Simulation summary

- MoP$_2$ (space group C2/m): HSE06 hybrid DFT density of states within about 0.2 eV of the Fermi energy 0.144 states/eV per atom
- InMnO3 (space group P63/mmc), at 3 GPa: rSCAN density of states within about 0.2 eV of the Fermi energy 0.100 states/eV per atom, spin polarization near the Fermi level 99.47 %, maximum atom-resolved spin moment 3.675 μB [observed: InMnO3 (P63cm): ordered moment = 3.25 μB (for Mn, at 1.5 K, by neutron diffraction, on a powder)]
- SnZnCd (space group P6$_3$mc), same cell size and shape as MgZnSn: MS1 density of states within about 0.2 eV of the Fermi energy 0.320 states/eV per atom
- AuNiZn$_4$ (space group P4/mmm): r2SCAN meta-GGA density of states within about 0.2 eV of the Fermi energy 0.285 states/eV per atom, elastic stiffness coefficient c$_{11}$ 135.8 GPa, elastic stiffness coefficient c$_{12}$ 142.2 GPa, elastic stiffness coefficient c$_{13}$ 112.3 GPa, elastic stiffness coefficient c$_{33}$ 166.4 GPa, elastic stiffness coefficient c$_{44}$ 71.48 GPa
- RuSrO$_3$ (space group I4/mcm), under uniaxial strain of +1% in the [001] direction: r2SCAN meta-GGA density of states within about 0.2 eV of the Fermi energy 0.256 states/eV per atom, spin polarization near the Fermi level -87.95 %, maximum atom-resolved spin moment 1.249 μB, energy difference ΔE with respect to the unstrained lattice 0.936 meV per atom, axial stress under uniaxial loading (tensile positive) 2.518 GPa [observed: unstrained RuSrO3 (Pnma): ordered moment = 1.4 μB (for Ru, neutron powder diffraction)]
- Zr3Te4 (space group R-3m): optB86b-vdW density of states within about 0.2 eV of the Fermi energy 0.785 states/eV per atom
- Au$_3$Sc$_2$Ca (space group P4/mmm): HSE06 hybrid DFT density of states within about 0.2 eV of the Fermi energy 0.517 states/eV per atom
- RhWZr$_2$ (space group P4/mmm): rSCAN density of states within about 0.2 eV of the Fermi energy 0.645 states/eV per atom, mean Fermi velocity ⟨v$_F$⟩ 3.923 10⁵ m/s
- Cu$_7$Ge (space group Fm$\bar{3}$m), +0.75% [110]/[001] shear strain: WC density of states within about 0.2 eV of the Fermi energy 0.276 states/eV per atom
- InGaSb2 (space group P2/m), on the lattice of InAuSb2: PBEsol+D3 density of states within about 0.2 eV of the Fermi energy 0.547 states/eV per atom
- BaYSb (space group P4/nmm): HSE12s+SOC density of states within about 0.2 eV of the Fermi energy 0.589 states/eV per atom
- GaCoRuHf (space group F$\bar{4}$3m): PBEsol+SOC density of states within about 0.2 eV of the Fermi energy 0.130 states/eV per atom
- PtMn3B2 (space group Fmm2): r2SCAN meta-GGA density of states within about 0.2 eV of the Fermi energy 0.575 states/eV per atom, spin polarization near the Fermi level -33.39 %, maximum atom-resolved spin moment 3.256 μB
- cubic SnRuMn$_2$ (space group F$\bar{4}$3m), same cell size and shape as Mn$_2$FeSn: GGA-PBEsol (remark: doubtful) density of states within about 0.2 eV of the Fermi energy 0.433 states/eV per atom, mean Fermi velocity ⟨v$_F$⟩ 2.235 10⁵ m/s, spin polarization near the Fermi level 90.99 %, maximum atom-resolved spin moment 2.878 μB
- Au$_2$CaP (space group Cm): r2SCAN meta-GGA density of states within about 0.2 eV of the Fermi energy 0.415 states/eV per atom, mean Fermi velocity ⟨v$_F$⟩ 4.517 10⁵ m/s, direction-averaged ω$_p$ 3.492 eV, direction-averaged resistivity scaling figure of merit (ρ$_{0λ}$) 20.69 10⁻¹⁶ Ω m²
- TaAlSi (space group Fdd2): optB88-vdW density of states within about 0.2 eV of the Fermi energy 0.309 states/eV per atom
- AgRh$_2$Ru (space group P3m1), same cell size and shape as RuCo$_2$Ag: TASK density of states within about 0.2 eV of the Fermi energy 1.119 states/eV per atom, mean Fermi velocity ⟨v$_F$⟩ 3.645 10⁵ m/s
- Ca4Zn (space group I4/m), on the lattice of Sr4Zn: optB88-vdW density of states within about 0.2 eV of the Fermi energy 1.018 states/eV per atom
- Pb$_5$C$_2$Ge$_3$ (space group R3m), at 4 gigapascals: HSE12s density of states within about 0.2 eV of the Fermi energy 0.151 states/eV per atom
- AgPtW$_6$ (space group Pm$\bar{3}$), same cell size and shape as Nb$_6$PtAg: HSE06 hybrid DFT density of states within about 0.2 eV of the Fermi energy 0.768 states/eV per atom
- SrCo3Ga2 (space group P6/mmm), on the lattice of SrIr3Ga2: HSE06 hybrid DFT density of states within about 0.2 eV of the Fermi energy 0.233 states/eV per atom, spin polarization near the Fermi level 79.14 %, maximum atom-resolved spin moment 1.871 μB
- In$_2$Pd (space group R$\bar{3}$m): DFT-LDA density of states within about 0.2 eV of the Fermi energy 0.384 states/eV per atom, mean Fermi velocity ⟨v$_F$⟩ 8.877 10⁵ m/s
- Ga$_4$PBiSb$_2$ (space group Pmm2): rev-vdW-DF2 density of states within about 0.2 eV of the Fermi energy 0.040 states/eV per atom
- PtLaAg (space group P4/nmm): BLYP density of states within about 0.2 eV of the Fermi energy 0.453 states/eV per atom
- W$_6$NbTa (space group Cmmm): HSE12s density of states within about 0.2 eV of the Fermi energy 0.269 states/eV per atom
- VCr$_3$CN (space group Imm2): GGA-PBEsol density of states within about 0.2 eV of the Fermi energy 0.813 states/eV per atom, Voigt–Reuss–Hill shear modulus 136.9 GPa, Young's modulus (Voigt–Reuss–Hill average) 341.9 GPa, ν$_H$ 0.248, longitudinal wave speed c$_L$ in a polycrystal 7.860 km s⁻¹, S-wave velocity of the polycrystalline material 4.549 km s⁻¹
- InHfY$_2$N (space group P4/mmm): r2SCAN meta-GGA density of states within about 0.2 eV of the Fermi energy 0.696 states/eV per atom, direction-averaged ω$_p$ 3.896 eV, basal-plane Drude plasma energy ħω_p 4.134 eV, intraband plasma frequency ω$_p$ (E ∥ c) 3.371 eV, direction-averaged resistivity scaling figure of merit (ρ$_{0λ}$) 13.69 10⁻¹⁶ Ω m², resistivity–mean free path product in the basal plane 12.42 10⁻¹⁶ Ω m²
- Ti2W3C2N3 (space group P-6m2): SCAN density of states within about 0.2 eV of the Fermi energy 0.509 states/eV per atom
- Ca2Ga3Ge (space group Cm): GGA-PBEsol density of states within about 0.2 eV of the Fermi energy 0.391 states/eV per atom, Voigt–Reuss–Hill shear modulus 31.14 GPa, Young's modulus (Voigt–Reuss–Hill average) 78.53 GPa, direction-averaged ω$_p$ 3.783 eV, direction-averaged resistivity scaling figure of merit (ρ$_{0λ}$) 19.54 10⁻¹⁶ Ω m², ν$_H$ 0.261
- NiMoSi$_2$ (space group P4/nmm), same cell size and shape as TiNiSi$_2$: OFR2 density of states within about 0.2 eV of the Fermi energy 0.300 states/eV per atom
- RhCo2Al4 (space group R-3m): r2SCAN+SOC density of states within about 0.2 eV of the Fermi energy 0.602 states/eV per atom
- CoIn (space group Pm-3m): optPBE-vdW density of states within about 0.2 eV of the Fermi energy 0.706 states/eV per atom, mean Fermi velocity ⟨v$_F$⟩ 3.973 10⁵ m/s, spin polarization near the Fermi level 19.50 %, maximum atom-resolved spin moment 0.511 μB